Simulation summary

C$_6$H$_4$BrNO in P2$_1$/c | r2SCAN+D3(BJ)-ATM | volume per atom 11.9 Å^3/atom [expt.: volume 12.52 Å³/atom (290 K, diffraction)]
Ba$_4$ZrTaRu$_2$O$_{12}$ in R$\bar{3}$m, +1% (0001) biaxial strain | DFT-PBEsol | volume per atom 14.2 Å^3/atom
CrRu2 in C2/m, +2.4% biaxial strain in the (001) plane | DFT-r2SCAN | volume per atom 13.3 Å^3/atom
Y$_4$Cu$_2$ZnGa in R$\bar{3}$m | PET-OMat-S (machine-learned potential) | volume per atom 22.0 Å^3/atom
SbS in P$\bar{3}$m1 | DFT (LDA) | volume per atom 23.9 Å^3/atom
C$_5$FeO$_5$ in C2/c, under 2 GPa | rVV10 | volume per atom 13.5 Å^3/atom [expt.: C5FeO5 (C2/c) at ambient pressure: volume 16.01 Å³/atom (diffraction)]
ordered Cd$_2$Ge$_{0.5}$Si$_{0.5}$O$_4$ in P2/m | DFT-r2SCAN | volume per atom 11.2 Å^3/atom
In3Ga5Sb5As3 in Pmm2 | PET-MAD-S 1.6 (machine-learned potential) | volume per atom 28.7 Å^3/atom